Formula & Symmetry & System & Method & Remark & Average volume per atom [Å³/atom] & experiment \\
\hline
beta-silicon carbide & - & (111)-plane biaxial strain: +3% & LAK & - & 11.0 & unstrained SiC (F-43m): volume = 10.35 Å³/atom (diffraction) \\
Sn$_3$Pb$_6$Si & R3m, No. 160 & - & r2SCAN & - & 37.6 & - \\
Pb7Si & R3m & - & PBEsol & - & 38.2 & - \\
Sn$_2$Ge$_3$C & Cm, No. 8 & - & LDA & - & 21.8 & - \\
ZnBi$_2$F$_8$ & C2/m, No. 12 & - & HSE06 & - & 14.8 & - \\
Sr2AlNbO6 & I4/m & - & LDA & - & 11.4 & - \\
Cu2GeS2Te & Imm2 & +1% uniaxial strain along [010] & HSE06 & - & 21.4 & - \\
Sc$_2$CrMn$_2$Fe & C2/m, No. 12 & - & r2SCAN & doubtful & 16.2 & - \\